DFT results

According to r2SCAN+U, manganese molybdate (I4$_1$/a) has a min(donor d weight at VB edge, acceptor d weight at CB edge) of 40 %.
According to r2SCAN+U+rVV10, VO (Cmc21) has a formation energy per atom of -2.11 eV atom⁻¹. Measurements on VO (Fm-3m) find a formation enthalpy of -432 kJ/mol (298 K).
According to r2SCAN+rVV10, ordered Rb$_{0.5}$Na$_{0.5}$InTe$_2$ (P4/nbm) has a calculated E$_g$ of 1.11 eV.
At the r2SCAN+U level, NaMnFeO$_4$ (Cmc2$_1$) shows a formation energy per atom of -1.80 eV atom⁻¹.
According to r2SCAN, Ca$_4$In$_2$Te$_5$ (P$\bar{3}$m1) has a calculated E$_g$ of 0.65 eV.
According to r2SCAN+rVV10, CsNaO3Zr (Cmcm, #63) has a calculated E$_g$ of 4.64 eV.
According to PBE, Cd$_2$VCl$_6$ (R$\bar{3}$) has a formation energy per atom of -1.17 eV atom⁻¹.
At the r2SCAN+rVV10 level, K2OsTaO6 (Imma) shows a formation energy ΔE$_{cp}$ relative to the most competing phases of 81 meV atom⁻¹.
According to r2SCAN, ordered K$_{0.5}$Li$_{0.5}$N$_3$ (C2) has a calculated E$_g$ of 4.59 eV.
At the r2SCAN level, ZrNi$_3$Be$_2$ (P$\bar{6}$2m) shows a bulk modulus B$_0$ of 169 GPa.
At the r2SCAN+U level, BaSrVO$_4$ (I4mm) shows a calculated density of 5.62 g cm⁻³ and a formation energy ΔE$_{cp}$ relative to the most competing phases of 33 meV atom⁻¹.
According to PBE, the (111) surface of TiIr (P4/mmm) has a WF of 3.56 eV.
According to r2SCAN, cadmium metagermanate (I$\bar{4}$2d) has a volume per atom of 15.9 Å³ per atom. As measured, CdGeO3 (C2/c) has a volume of 12.98 Å³/atom (diffraction).
At the HSE06 level, LuSbO$_4$ (I4$_1$/a) shows a calculated E$_g$ of 4.25 eV.
According to PBE, Bi$_5$Cu$_4$S$_{10}$ (C2/m) has a volume per atom of 22.5 Å³ per atom. When it is measured, the volume is 22.17 Å³/atom (diffraction).
According to HSE06, tetragonal thallium indium ditelluride has a calculated direct band gap of 1.21 eV, a calculated density of 7.01 g cm⁻³ and a formation energy ΔE$_{cp}$ relative to the most competing phases of -72 meV atom⁻¹.
At the r2SCAN+rVV10 level, double perovskite Cs$_2$CuInBr$_6$ shows a calculated density of 5.00 g cm⁻³, a formation energy ΔE$_{cp}$ relative to the most competing phases of 24 meV atom⁻¹ and an atomisation energy per atom of 3.06 eV atom⁻¹.
According to r2SCAN+U, uranyl chloride (Imma) has a calculated density of 3.17 g cm⁻³ and a formation energy ΔE$_{cp}$ relative to the most competing phases of 53 meV atom⁻¹. Experimentally, UO2Cl2 (Pnma) has a density of 5.4 g/cm³.
According to r2SCAN+U, iron(II) titanate (Cc) has a formation energy per atom of -2.57 eV atom⁻¹. As measured, FeTiO3 (ilmenite, R-3) has a formation enthalpy of -288.5 kcal/mol.
At the r2SCAN+U level, FeReO$_5$ (C2/c) shows a volume per atom of 15.3 Å³ per atom.
At the r2SCAN level, Nd2Cu2Cd (Cmmm) shows a volume per atom of 23.0 Å³ per atom.
According to r2SCAN, Pt$_2$Sb (I4/mmm) has a modulus of rigidity of 53 GPa and a Young's modulus (Y) of 143 GPa.
According to r2SCAN, Lu$_2$Fe$_2$Ga$_2$C (C2/m) has a formation energy per atom of -0.45 eV atom⁻¹.
According to r2SCAN, MnRhTe (F$\bar{4}$3m) has a formation energy per atom of -0.45 eV atom⁻¹.